Calculated properties

With r2SCAN, we obtain for zinc blende ZnSe (under uniaxial strain of +3% in the [001] direction) a lowest optical phonon at the zone centre (negative if imaginary) of 200.2 cm⁻¹, a mean electronic relative permittivity of 6.433 and a long-wavelength refractive index (mean over directions) of 2.536. Experimentally, unstrained ZnSe (F-43m) has an electronic permittivity of 5.9 and a refractive index of 2.4 (infrared).